Computed values

| Formula | Symmetry | System | expt. | Method | Remark | Calculated band-gap energy [eV] |
|---|---|---|---|---|---|---|
| CuZn | Pmmn | - | CuZn (Pm-3m): band gap 0 eV (metallic, no gap) | PBEsol+SOC | - | 0.00 |
| Al₃NAs₂ | P3m1 | on the lattice of Ga3NAs2 | - | MS1 | - | 0.00 |
| vacancy-ordered double perovskite cesium tellurium bromide | - | +1.5% uniaxial strain along [001], other dimensions held | unstrained Cs2TeBr6 (Fm-3m): optical gap 1.9 eV (powder, absorption edge) | r2SCAN0 | - | 3.61 |
| Cu₂CdCl₄ | I4̄2m | - | - | DFT-HSE06 | - | 2.52 |
| Al₂GaP₂As | I4mm | +1.5% biaxial strain in the (110) plane | - | DFT-HSE06 | - | 0.00 |
| InSiO₃ | P3̄1m | -3% uniaxial strain along [1-100], other dimensions held | - | DFT (LDA) | - | 2.00 |
| SrMgS₂O₈ | R3̄ | - | - | DD-r2SCANH | - | 10.58 |
| Ca₄Sn₂S₃O₅ | Pm | +1% biaxial strain in the (001) plane, other dimensions held | - | DFT-PBEsol | - | 0.75 |
| V₂CrRh₅ | Cm | - | - | OFR2 | doubtful | 0.00 |
| Hf₂Zr₄RuSn₂ | Amm2 | - | - | HISS | - | 0.00 |
| W2Si3C5 | Imm2 | - | - | DFT-HSE06 | - | 0.00 |
| CrPt5P | P4/mmm | spins alternating (110) planes | - | DFT-PBEsol | - | 0.00 |
| carbon ditelluride | Pbcn | - | - | GW (G₀W₀@PBEsol) | - | 1.63 |
| Ge2Sb2Se5 | Cm | +1.5% uniaxial strain along [100], other dimensions held | - | HSEsol | doubtful: the cells may differ in a second way, such as a distortion that only some of them made, so their differences needn't come from the stated change | 0.28 |
| monoclinic arsenic telluride | - | +4.5% shear strain between [001] and [010] | unstrained As2Te3 (C2/m): band gap 1.0 eV (298 K) | r2SCAN+rVV10 | - | 0.41 |
| V₂CSb | P6₃/mmc | +4.5% biaxial strain in the (0001) plane, other dimensions held | - | r2SCAN+D3(BJ)-ATM | - | 0.00 |